| Formula | Symmetry | Case | Method | Remark | Result | experiment |
|---|---|---|---|---|---|---|
| Ta6InSn | #200 | - | v2-sregTM | - | computed electronic band gap 0.00 eV | - |
| La2CuN3 | Immm | - | r2SCAN | - | cell volume per atom 15.0 Å3/atom | - |
| Zr3ReAl3Si2 | #189 | [0001] axis strained by +3%, remaining dimensions unchanged | PET-OMAD-S (machine-learned potential) | - | ΔE vs. the undeformed cell 10.38 meV per atom; uniaxial stress (tension positive) 6.330 GPa | - |
| Cu3N | Pm-3m | -0.8% biaxial strain in the (110) plane | PET-OMAD-S+D3(BJ) (machine-learned potential) | - | cell volume per atom 12.9 Å3/atom | unstrained Cu3N (Pm-3m): volume = 13.87 Å³/atom (diffraction) |
| La2In2SeS5 | #8 | - | PET-OMat-S+D3(BJ) (machine-learned potential) | - | incompressibility 42 GPa | - |
| Fe6C3N2 | #166 | at the lattice parameters of Al6C3N2 | PBEsol | doubtful | incompressibility 61 GPa | - |
| BaCuSb | #194 | under biaxial strain of +1.5% in the (10-10) plane, other dimensions fixed | HSE06 | doubtful: the gap is so narrow that the bands may be crossed or inverted | computed minimum direct band gap 0.594 eV | - |
| MgSiN2 | Cm | - | HSE06 | - | computed minimum direct band gap 3.813 eV | MgSiN2 (Pna21): smallest direct gap = 6.35 eV (film, optical transmittance) |
| HgZnSe2 | P63mc | - | PET-OMat-S (machine-learned potential) | - | ΔE_f -0.42 eV atom⁻¹ | - |
| RhPdIn2 | P4/mmm | started as P4/mmm (form 1) | PBEsol | - | cell volume per atom 16.7 Å3/atom | - |
| LuRhH6 | #166 | - | MS0 | - | harmonic average of the effective mass of holes over crystal directions 0.248 m₀ | - |
| Ta2Nb2CrN5 | #187 | - | r2SCAN | - | density of states within about 0.2 eV of the Fermi energy 0.246 states/eV per atom; DOS spin polarization near E_F 68.31 %; largest single-site spin moment (m_max) 1.218 μ_B | - |
| Cs2KRbMg2Cd2Sb4 | #42 | - | r2SCAN | - | computed minimum direct band gap 0.695 eV | - |
| C4Se6 | #14 | P = 1 GPa | HSE06+D3(BJ) | - | computed minimum direct band gap 1.766 eV | - |
| carbon dioxide (CO2) | #136 | - | SCAN+rVV10 | - | ΔE_f -1.36 eV atom⁻¹ | - |
| Ti3CrGe4 | R-3m | - | r2SCAN | - | total magnetic moment per atom 0.30 μB/atom | - |
| La2CrRu3P4 | #115 | - | MACE-MPA-0 (machine-learned potential) | - | ΔE_f -0.88 eV atom⁻¹ | - |
| CaCdC2O6 | #148 | - | PBEsol | - | cell volume per atom 11.8 Å3/atom | - |
| barium acetylide (BaC2) | #15 | - | HSE06 | - | cell volume per atom 23.3 Å3/atom | - |
| Rb2Al2PbSn | P4mm | - | vdW-DF-C09 | doubtful | density of states within about 0.2 eV of the Fermi energy 0.186 states/eV per atom | - |
| VPt | #129 | - | AM05 | - | density of states within about 0.2 eV of the Fermi energy 0.837 states/eV per atom; average Fermi velocity 3.465 10⁵ m/s | - |
| RuCoNi2Al6 | P3m1 | - | SG4 | - | density of states within about 0.2 eV of the Fermi energy 0.588 states/eV per atom | - |
| Sc2NiGaO6 | #146 | at the lattice parameters of Sc2NiAlO6 | HSE06 | - | computed electronic band gap 0.00 eV | - |
| CoIr4Fe3 | #139 | - | PBEsol | - | cell volume per atom 12.4 Å3/atom | - |
| M-carbon (C) | #12 | - | GFN1-xTB (tight binding) | without LO-TO splitting | highest Γ-point phonon frequency 1404 cm-1 | C (diamond, Fd-3m): highest zone-centre phonon = 1333 cm⁻¹ (single crystal, confocal micro-Raman) |
| FeIr2Al4 | I4/mmm | on the lattice of FeCo2Al4 | PBEsol | - | elastic constant C33 502.1 GPa; elastic constant C44 168.7 GPa; largest single-site spin moment (m_max) 0.000 μ_B; ν_VRH 0.286; longitudinal wave speed c_L in a polycrystal 7.000 km/s; transverse elastic wave velocity in the polycrystal 3.833 km/s | - |
| UPdSn | #191 | - | PBEsol | - | cell volume per atom 20.0 Å3/atom | - |
| Sc2HfPd | P4/mmm | - | vdW-DF-cx | - | incompressibility 99 GPa | - |
| LiH3O2 | #12 | biaxial ε_∥ = -0.75%, (001) plane | r²SCAN+D3(BJ) | - | average electron effective mass 0.55 m₀ | - |
| SnTaVS6 | #149 | - | rev-vdW-DF2 | - | computed electronic band gap 0.00 eV | - |
| ZnHfN2 | P3m1 | - | PET-OMAD-S+D3(BJ) (machine-learned potential) | - | incompressibility 207 GPa | - |
| MnAu5Ag2 | I4/mmm | - | PBEsol | - | lattice constant a 4.031 Å; lattice parameter c 16.28 Å; theoretical density 15.77 g/cm3; mean nearest-neighbor separation 2.839 Å | - |